Simulation summary

## ordered Hf<sub>0.5</sub>Zr<sub>1.5</sub>NbN<sub>3</sub> [#156]
PET-OMat-S (machine-learned potential) results
modulus of rigidity (Hill average): 121.8 GPa
E<sub>VRH</sub>: 314.6 GPa
stiffness matrix element C11: 404.4 GPa
stiffness matrix element C12: 159.5 GPa
stiffness matrix element C13: 195.4 GPa
stiffness matrix element C33: 357.2 GPa

## Cd<sub>5</sub>ZnS<sub>5</sub>Se [#156], under 1 GPa pressure
PBE results
volume strain ε<sub>V</sub>: -1.803 %

## BaSc<sub>2</sub>TiO<sub>6</sub> [#155]
PBE+U+D3(BJ)-ATM results
electron effective mass: 1.07 m_e

## AuSbSn2 [P-3m1]
PET-OMat-S (machine-learned potential) results
E<sub>f</sub>: 0.0 eV per atom

## InBSb<sub>2</sub> [#160]
r²SCAN results
mean atomic volume: 26 Å³ per atom

## ordered GaP<sub>0.5</sub>As<sub>0.5</sub> [#31]
PET-OMat-S (machine-learned potential) results
mean atomic volume: 22 Å³ per atom

## Sr<sub>2</sub>FeTaO<sub>6</sub> [#123]
r²SCAN results
mean atomic volume: 13 Å³ per atom
experiment: Sr2FeTaO6 (P21/c): volume 12.57 Å³/atom (diffraction)

## FeB<sub>2</sub>O<sub>4</sub> [#15]
PBE+U results
mean atomic volume: 8 Å³ per atom

## Ga4SeS3 [Pm]
r²SCAN results
remark: without LO-TO splitting
maximum zone-center phonon frequency (no LO-TO splitting): 388 cm⁻¹

## ordered GaSe<sub>0.5</sub>S<sub>0.5</sub>, freestanding sheet
PBE results
computed minimum direct band gap: 2.103 eV

## Sc<sub>4</sub>Al<sub>3</sub>N<sub>7</sub> [#166], -3% equibiaxial strain in (0001)
PBEsol results
hole conductivity effective mass (directional harmonic mean): 0.493 m_e
energy difference ΔE with respect to the unstrained lattice: 33.46 meV atom⁻¹
average in-plane stress (tensile positive): -18.62 GPa

## Cs2AgSbCl6 double perovskite [Fm-3m], +1.5% biaxial strain in the (001) plane
PBEsol results
frequency of the lowest Γ-point optical mode (negative values denote imaginary frequencies): 15.84 cm⁻¹
⟨ε<sub>∞</sub>⟩: 4.750
zero-frequency electronic refractive index (directional average): 2.179
signed birefringence (n<sub>ε</sub> − n<sub>ω</sub>): 0.053

## ordered Cd<sub>0.5</sub>Zn<sub>0.5</sub>S<sub>0.5</sub>Se<sub>0.5</sub> [#25], under 0.5 GPa pressure
GW (G0W0 from PBE) results
computed band gap: 1.8 eV
experiment: Cd0.5Zn0.5S0.5Se0.5 (wurtzite, P63mc): band gap 2.43 eV (film, 300 K, optical transmission)

## BaFe<sub>2</sub>HfO<sub>6</sub> [#123], lattice parameters set to BaAl<sub>2</sub>HfO<sub>6</sub> values
PBEsol results
remark: doubtful
total magnetic moment per atom: 0.4 Bohr magnetons per atom

## alpha-quartz SiO2 [P3221], +2% biaxial strain in the (0001) plane, other dimensions held
BKS (force field) results
frequency of the lowest Γ-point optical mode (negative values denote imaginary frequencies): 157.8 cm⁻¹

## ordered Hf<sub>0.5</sub>Ti<sub>0.5</sub>O<sub>2</sub> [#30], +2.4% equibiaxial strain in (001)
RPBE results
energy difference ΔE with respect to the unstrained lattice: 13.20 meV atom⁻¹
average in-plane stress (tensile positive): 7.633 GPa

## ordered Zr<sub>0.75</sub>Hf<sub>0.25</sub>O<sub>2</sub> [#123], under 4.5 GPa pressure
PET-MAD-S 1.6 (machine-learned potential) results
mean atomic volume: 11 Å³ per atom

## MnSe [#36]
r2SCAN0 results
highest spin magnetic moment among all atomic sites: 4.464 μB

## NaOH [#11]
GW (G0W0 from PBEsol) results
computed band gap: 6.3 eV

## LiSbS2 [P-3m1]
B3LYP results
computed band gap: 2.1 eV

## ordered Nb<sub>4</sub>NiSn<sub>0.5</sub>Si<sub>0.5</sub> [#89], +1.5% equibiaxial strain in (110)
PBEsol results
near-Fermi-level density of states (DOS, window half-width ≈ 0.4 eV): 0.914 states/eV per atom
energy difference ΔE with respect to the unstrained lattice: 7.174 meV atom⁻¹
average in-plane stress (tensile positive): 4.819 GPa

## Fe<sub>3</sub>CoNi<sub>8</sub> [#10]
PBE results
total magnetic moment per atom: 1.3 Bohr magnetons per atom

## ordered W<sub>0.5</sub>Mo<sub>0.5</sub>SSe [#187], +2.4% equibiaxial strain in (0001)
optB86b-vdW results
mean atomic volume: 20 Å³ per atom

## SnWO<sub>5</sub> [#26], -1.6% equibiaxial strain in (100)
PBE results
remark: doubtful
hole conductivity effective mass (directional harmonic mean): 4.029 m_e

## In<sub>5</sub>S<sub>5</sub>Cl [#11], under biaxial strain of +2.25% in the (001) plane, other dimensions fixed
PBE results
nearest-neighbor distance averaged over all atoms: 2.668 Å
minimum first-shell coordination distance d<sub>min</sub> of S: 2.541 Å
maximum first-shell bond length around sulfur: 2.765 Å

## MgO [Fm-3m], +2.4% biaxial strain in the (001) plane
PBEsol results
mean atomic volume: 10 Å³ per atom
experiment: unstrained MgO (Fm-3m): volume 9.34 Å³/atom (300 K, diffraction)

## Zr<sub>2</sub>InB [#194], sheared by +1.5% between the [11-20] and [1-100] axes
MACE-MPA-0 (machine-learned potential) results
energy difference ΔE with respect to the unstrained lattice: 0.463 meV atom⁻¹
τ: 0.516 GPa

## ordered Cd<sub>0.5</sub>Zn<sub>0.5</sub>SnO<sub>3</sub> [#146]
GLLB-SC results
hole conductivity effective mass (directional harmonic mean): 3.433 m_e

## SrCdZnAs<sub>2</sub> [#156]
SevenNet-l3i5 (machine-learned potential) results
frequency of the lowest Γ-point optical mode (negative values denote imaginary frequencies): 58.75 cm⁻¹

## Na<sub>2</sub>Zn<sub>2</sub>O<sub>3</sub> [#14], -1.2% equibiaxial strain in (100)
CHGNet 0.3.0 (machine-learned potential) results
mean atomic volume: 13 Å³ per atom
experiment: unstrained Na2Zn2O3 (P21/c): volume 12.91 Å³/atom (diffraction)

## ordered Ba<sub>0.5</sub>Ca<sub>0.5</sub>RuO<sub>3</sub> [#123]
MACE-MPA-0 (machine-learned potential) results
frequency of the lowest Γ-point optical mode (negative values denote imaginary frequencies): -98.87 cm⁻¹

## α-Ga, +3.6% equibiaxial strain in (100)
PBE results
unit-cell edge length a: 4.451 Å
length of lattice vector b: 8.037 Å
c: 4.740 Å
density: 5.462 g/cc
nearest-neighbor distance averaged over all atoms: 2.593 Å
minimum first-shell coordination distance d<sub>min</sub> of Ga: 2.593 Å
experiment: Ga (Cmce): a = 4.521, b = 7.662, c = 4.527 Å (293 K, on the paper's own axes); unstrained Ga (orthorhombic, Cmce): density 5.9 g/cm³ (293 K)